DFT results

cubic SrF2 (space group Fm-3m) by HSEsol → elastic constant C33 132 GPa, elastic constant C44 34.2 GPa, elastic constant C66 34.2 GPa; vs measured: C44 = 31.28 GPa (fluorite, single crystal, 300 K, ultrasonic)
CeS (cerium sulfide) (space group Fm-3m) by vdW-DF-cx → elastic constant C33 270 GPa, elastic constant C44 29.0 GPa, elastic constant C66 29.0 GPa
marcasite-type FeSe₂ by AM05 → elastic constant C33 262 GPa, elastic constant C44 76.5 GPa, elastic constant C66 131 GPa
NbN (niobium nitride) (space group Fm-3m) by PBE → elastic constant C33 669 GPa, elastic constant C44 73.8 GPa, elastic constant C66 73.8 GPa; vs measured: C44 = 117 GPa (295 K, neutron scattering)